Calculated properties

In experiments on LaPt2 (Fd-3m), a = 7.774 Å (diffraction). According to HSEsol, cubic Laves phase LaPt2 has a lattice constant a of 7.735 Å.
Measurements on SiI4 (Pa-3) find a = 12.01 Å (cubic). According to revTPSS, silicon tetraiodide (SiI4) (Pa-3, No. 205) (remark: it relaxed far from the starting structure) has a lattice constant a of 14.134 Å.
Measurements on ZnO (P63mc) find a = 3.249, c = 5.206 Å. At the revPBE level, zincite (zinc oxide) shows a lattice constant a of 3.307 Å and a lattice constant c of 5.336 Å.
Experiment gives AlN (F-43m) a = 4.373 Å (zincblende). At the rVV10 level, zinc-blende aluminum nitride shows a lattice constant a of 4.416 Å.
Measurements on Bi2MnTe4 (R-3m) find a = 4.309, c = 40.679 Å (10 K, neutron powder diffraction). According to PBE+D3, Bi2MnTe4 (R-3m) (remark: D3 may have made this false) has a lattice constant a of 4.277 Å and a lattice constant c of 40.335 Å.
Experimentally, TbPO4 (I41/amd) has a = 6.932, c = 6.061 Å (xenotime, single crystal, single-crystal X-ray diffraction). At the MS2 level, tetragonal terbium phosphate shows a lattice constant a of 6.912 Å and a lattice constant c of 6.014 Å.
Experimentally, Mn2B (I4/mcm) has a = 5.148, c = 4.208 Å (CuAl2 type, X-ray diffraction). According to PBEsol, tetragonal dimanganese boride has a lattice constant a of 5.011 Å and a lattice constant c of 4.072 Å.
In the lab, Ru3Sn7 (Im-3m) shows a = 9.351 Å (Ir3Sn7 type (D8f)). According to vdW-DF-cx, Ru3Sn7 (Im-3m) has a lattice constant a of 9.361 Å.
When AgInSe2 (I-42d) is measured, a = 6.1, c = 11.7 Å (chalcopyrite, x-ray diffraction). At the PBE0 level, chalcopyrite silver indium selenide (I-42d, No. 122) shows a lattice constant a of 6.164 Å and a lattice constant c of 11.883 Å.
Measurements on Pd2TiIn (Fm-3m) find a = 6.365 Å. According to optB86b-vdW, Pd2TiIn (Fm-3m, No. 225) has a lattice constant a of 6.401 Å.
In experiments on Ba3Er2P4S16 (Pbcn), a = 19.078, b = 10.241, c = 12.568 Å (293 K, diffraction, on the paper's own axes). At the r²SCAN0 level, Ba3Er2P4S16 (Pbcn) shows a lattice constant a of 19.223 Å, a lattice constant b of 10.312 Å and a lattice constant c of 12.635 Å.
In experiments on ScNi (Pm-3m), a = 3.171 Å (diffraction). According to r2SCAN, ScNi (Pm-3m, No. 221) has a lattice constant a of 3.149 Å.
In the lab, CoSi (P213) shows a = 4.438 Å (cubic chiral CoSi (B20)). At the r²SCAN+rVV10 level, B20 CoSi (P213) shows a lattice constant a of 4.375 Å.
In the lab, Ni3Sn4 (C2/m) shows a = 12.214, b = 4.06, c = 5.219 Å (diffraction, on the paper's own axes). According to PBEsol, Ni3Sn4 (C2/m, No. 12) has a lattice constant a of 12.113 Å, a lattice constant b of 4.034 Å, a lattice constant c of 5.187 Å and a cell angle β of 105.27 degrees.
At the optB88-vdW level, La4Cu6MnS10 (P-1) shows a lattice constant a of 6.591 Å, a lattice constant b of 7.335 Å, a lattice constant c of 8.852 Å, a cell angle α of 83.42 degrees, a cell angle β of 74.40 degrees and a cell angle γ of 89.82 degrees.
As measured, RbAg2SbS4 (P3221) has a = 6.63, c = 16.7 Å (crystal structure determination). According to PBEsol, RbAg2SbS4 (P3_221, No. 154) has a lattice constant a of 6.592 Å and a lattice constant c of 16.530 Å.
In the lab, Mn2P2O7 (C2/m) shows a = 6.62, b = 8.578, c = 4.538 Å (powder, 296 K, X-ray diffraction, on the paper's own axes). According to revPBE, thortveitite-type manganese pyrophosphate (C2/m, No. 12) has a lattice constant a of 6.798 Å, a lattice constant b of 8.718 Å, a lattice constant c of 4.645 Å and a cell angle β of 103.66 degrees.
Experimentally, CsBi2 (Fd-3m) has a = 9.76 Å (C15 Cu2Mg type). At the PBE+D3 level, Laves phase CsBi2 shows a lattice constant a of 9.678 Å.
In the lab, CrSb2 (Pnnm) shows a = 6.027, b = 6.874, c = 3.272 Å (diffraction, on the paper's own axes). According to r²SCAN+D4, marcasite chromium diantimonide has a lattice constant a of 6.053 Å, a lattice constant b of 6.914 Å and a lattice constant c of 3.302 Å.
In the lab, CuMnO2 (C2/m) shows a = 5.592, b = 2.883, c = 5.892 Å (on the paper's own axes). At the PBE+U level, CuMnO2 (C2/m, No. 12) shows a lattice constant a of 5.771 Å, a lattice constant b of 2.950 Å, a lattice constant c of 5.903 Å and a cell angle β of 103.90 degrees.
When FeSi (P213) is measured, a = 4.517 Å (B20). According to HSE06, epsilon-FeSi (P213) has a lattice constant a of 4.502 Å.
In the lab, TeI4 (I41/amd) shows a = 16.12, c = 11.2 Å (tetragonal, X-ray diffraction). According to rVV10, ε-tellurium tetraiodide has a lattice constant a of 16.952 Å and a lattice constant c of 11.789 Å.
When CoAl (Pm-3m) is measured, a = 2.863 Å (B2). According to PBE+D3, CsCl-type cobalt aluminide has a lattice constant a of 2.819 Å.
Measurements on HgSe (F-43m) find a = 6.086 Å (zincblende, 300 K). According to revPBE+D3, zinc-blende mercury selenide has a lattice constant a of 6.149 Å.
As measured, Hf2SnC (P63/mmc) has a = 3.32, c = 14.38 Å (MAX phase). At the r²SCANh level, hafnium tin carbide MAX phase (P6_3/mmc, No. 194) shows a lattice constant a of 3.314 Å and a lattice constant c of 14.510 Å.
When PbCO3 (Pnma) is measured, a = 5.19 Å (oP20, on the paper's own axes). At the PBE level, cerussite (PbCO3) (Pnma) shows a lattice constant a of 6.307 Å, a lattice constant b of 5.234 Å and a lattice constant c of 8.563 Å.
According to PBE, KAg2SbS3 (P-1, No. 2) has a lattice constant a of 6.879 Å, a lattice constant b of 9.542 Å, a lattice constant c of 11.097 Å, a cell angle α of 91.39 degrees, a cell angle β of 92.36 degrees and a cell angle γ of 89.98 degrees.
At the r²SCAN0 level, Pb3BiV3O12 (Cc, No. 9) shows a lattice constant a of 10.761 Å, a lattice constant b of 15.214 Å, a lattice constant c of 9.309 Å and a cell angle β of 125.29 degrees.
Measurements on Cr2SiO4 (Fddd) find a = 5.701, b = 9.585, c = 11.165 Å (diffraction, on the paper's own axes). At the vdW-DF-cx level, chromium(II) orthosilicate (Cr2SiO4) (Fddd, No. 70) shows a lattice constant a of 5.708 Å, a lattice constant b of 9.514 Å and a lattice constant c of 11.034 Å.
As measured, K2Ca(CO3)2 (R-3m) has a = 5.38, c = 18.12 Å (X-ray diffraction). According to B3LYP, bütschliite K2Ca(CO3)2 has a lattice constant a of 5.412 Å and a lattice constant c of 18.664 Å.
In experiments on RbCaF3 (Pm-3m), a = 4.445 Å (diffraction). According to AM05, rubidium calcium fluoride (RbCaF3) (Pm-3m, No. 221) has a lattice constant a of 4.471 Å.
Experimentally, ZnFe2O4 (Fd-3m) has a = 8.42 Å (H1_1 (spinel type), diffraction). At the PBEsol level, normal spinel zinc ferrite shows a lattice constant a of 8.067 Å.